compound & space group & case & functional & remark & result & lab value \\
\hline
Y₂AsTe & R-3m & - & r²SCAN & - & ρph(300 K) along the best-conducting direction (r2SCAN) 21.48 μΩ-cm; maximum-to-minimum directional resistivity ratio from the r²SCAN functional 1.85; electrical resistivity due to phonon scattering at 77 K, calculated with Ziman's formula and the r2SCAN functional 4.23 μΩ-cm; r2SCAN phonon-limited TCR at 300 K 0.356 % per K; τ_Drude (300 K, r2SCAN) 12.0 fs; plasma energy ħω_p (r2SCAN) 4.00 eV & - \\
Hg₂CdO₂(SO₄) & P-1 & - & G0W0 with spin-orbit coupling & - & computed band gap 3.56 eV & - \\
alpha-cristobalite gallium phosphate & - & gap: G0W0 & the Bethe-Salpeter equation (on r2SCAN's bands, from G0W0's gap) & - & computed first bright exciton energy (based on the G0W0 gap) 7.94 eV & - \\
BaRh₄Sb₁₂ & Im-3 & temperature: 1200 & PET-MAD, by classical dynamics at 300 K & - & linear thermal expansion coefficient at 300 K from molecular dynamics with a universal interatomic potential 8.8 ×10⁻⁶ K⁻¹ & - \\
Pb₂BiVO₆ & Cmc2₁ & - & r²SCAN & - & volume 16.5 A^3/atom & Pb2BiVO6 (Pc): volume = 16.36 Å³/atom (diffraction) \\
α-cadmium sulfate & - & - & r²SCAN & - & electronic contribution to the dielectric constant 2.96; lowest zone-centre optical mode frequency 64 cm^-1; highest Γ-point phonon frequency including LO–TO splitting 1230 cm^-1 & - \\
Mg5HgGa3Al & P4mm & - & r²SCAN & - & solar absorptance of a flat surface 16 %; localized surface plasmon resonance quality factor −ε1/ε2 at 800 nm 2.18; reflectivity R(λ = 800 nm) 87 %; visible light transmittance of a film 10 nm thick 16 % & - \\
BaTaN₂ & P4/nmm & - & r²SCAN & - & calculated density 8.35 g/cm³; energy above the lowest-energy combination of other phases 151 meV atom⁻¹; crystal binding energy relative to isolated atoms 6.07 eV/atom; N(EF) 0.57 per eV per atom & - \\
lithium carbonate & Cmc2₁ & - & r2SCAN, for one domain at 0 K & - & unsigned longitudinal piezoelectric modulus d in the c direction 0.8 pC/N & - \\
Na2TiGeO5 & Ima2 & - & r2SCAN, of the electrons alone, at long wavelengths & - & refractive index n 1.954; birefringence 0.125 & - \\
vanadium antimonate & Cc & gap: G0W0 & the Bethe-Salpeter equation (on r2SCAN's bands) & - & BSE binding energy of the lowest singlet exciton 0.327 eV; splitting between the lowest singlet exciton and the first bright exciton 0.000 meV; energy spacing from the lowest singlet exciton (S1) to the first nondark one 0.000 meV; total oscillator strength of the first bright excitonic transition 0.23 per nm³; polarization-maximized oscillator strength of the lowest bright excitonic transition 0.7 per nm³; energy of the lowest singlet exciton relative to the lowest triplet 100.8 meV & - \\
tetragonal hafnium tetrafluoride & - & - & r²SCAN & - & electronic contribution to the dielectric constant 2.61; min. optical phonon freq. 62 cm^-1; highest Γ-point phonon frequency including LO–TO splitting 648 cm^-1; greatest of the three principal refractive indices 1.62; maximum principal-axis Born charge Z* for Hf 5.36 e & - \\
Cs₂TeS₂ & Cmc2₁ & - & a switching path (energies and Berry phases in r2SCAN+rVV10) & - & ideal switching field 19.8 MV/cm & - \\
CrSCl & Pmn21 & - & r2SCAN+rVV10 & - & highest magnetic moment on any atom 2.78 μB; μ0M 0.62 T; magnetic energy difference ΔE = E_other − EFM (lowest-energy other order) 3.1 meV per magnetic atom & - \\
CaAl₂ThO₆ & Pmn2₁ & - & r²SCAN & - & modulus of rigidity (G) 121 GPa; modulus of elasticity in tension 301 GPa & - \\
thallium triiodide & C2/m & gap: HSE06, wavelength: 589, thickness: 500 & r2SCAN+rVV10 with independent particles and HSE06's gap, where absorption reaches 1 per μm & by direct transitions alone, 0.27 eV above the indirect gap & photon energy at α = 1 × 10⁴ cm⁻¹ 1.72 eV & - \\
Cs₂PtSb₂ & Cmcm & - & r2SCAN+rVV10 & - & volume 38.4 A^3/atom & - \\
Na₅Ir₂(HF₂)F₁₀ & P-1 & spin-paired calculation & r²SCAN & - & formation energy per atom -2.28 eV/atom & - \\
BiOAt & R-3m & - & r2SCAN+rVV10, averaged at 300 K & - & ⟨mh*⟩ 0.90 m₀ & - \\
molybdenum oxydibromide & C2/m & - & optB86b-vdW & - & calculated density 5.25 g/cm³; energy above the lowest-energy combination of other phases -34 meV atom⁻¹; N(EF) 0.44 per eV per atom & - \\
BeAsP & P2₁ & - & HSE & - & computed minimum direct energy gap 2.36 eV; calculated density 3.40 g/cm³; energy above the lowest-energy combination of other phases 76 meV atom⁻¹ & - \\
TiIr₂Zn & Fm-3m & element: Zn & PBEsol, harmonic & - & minimum PBEsol ω_opt at Γ (< 0 if imaginary) 168 cm^-1; GGA-PBEsol frequency of the top Gamma-point phonon excluding the LO shift 249 cm^-1; lowest cell-doubling zone-boundary phonon frequency from PBEsol (imaginary frequencies given as negative) 84 cm^-1; GGA-PBEsol frequency of the leading phonon instability (negative, 0 if absent) 0 cm^-1; ω_max (PBEsol phonons) 331 cm^-1; ⟨ωph⟩ from PBEsol 180 cm^-1 & - \\
LiTl₂InF₆ & Fm-3m & - & HSE06, of the electrons alone, at long wavelengths & - & birefringence 0.000; refractive index n 1.690 & - \\
AcGaO₃ & Pm-3m & - & HSE & - & formation energy per atom -2.78 eV/atom & - \\
CsGeIBr₂ & Amm2 & carriers: electrons & HSE06 with spin-orbit coupling where it matters & - & electron effective mass 0.15 m₀ & - \\
epsilon-indium sulfide & - & - & r2SCAN+rVV10 & - & formation energy per atom -0.76 eV/atom & In2S3 (I41/amd): formation enthalpy = -355.6 kJ/mol (298 K) \\
SmThN₂Br & P6₃mc & temperature: 300 & Boltzmann equation in PET-OMat, on a structure that the potential relaxed and DFT didn't & - & fractional contribution of the wave-like channel to κph at T = 300 K from the BTE using a machine-learning potential (MLP) 1 %; Γ_4ph/Γ_total of heat-carrying modes (300 K, BTE, ML potential) 15 %; mean free path above which phonons carry half of the heat at 300 K (Boltzmann transport, machine-learned potential) 30.5 nm & - \\
Cs₄HgTe₂ & P3m1 & - & r2SCAN+rVV10 & - & net magnetization 0.00 μ_B/atom & - \\
BaPbCl₄ & Pmc2₁ & - & HSE06, on the structure from r2SCAN, of the electrons alone, at long wavelengths & - & HSE06 refractive index 1.908; HSE06 birefringence 0.051 & - \\
C15 CaPd₂ & Fd-3m & - & r²SCAN & - & volume 18.8 A^3/atom & - \\
AlB2-type manganese diboride & - & - & r²SCAN & - & calculated density 5.38 g/cm³; energy above the lowest-energy combination of other phases 3 meV atom⁻¹; crystal binding energy relative to isolated atoms 5.54 eV/atom; N(EF) 0.08 per eV per atom & density = 5.3 g/cm³ \\
Li₂MgPb & Fm-3m & - & GGA-PBEsol & - & smallest principal value of the phonon-limited resistivity tensor at 300 K 18.16 μΩ-cm; ratio of the resistivity along the least conductive direction to that along the most conductive 1.00; phonon-limited electrical resistivity at 77 K from the Ziman formula 3.51 μΩ-cm; phonon-limited (1/ρ)(dρ/dT) at T = 300 K 0.36 % per K; Drude relaxation time at 300 K 10.6 fs; Drude plasma frequency ωp from PBEsol 5.05 eV & - \\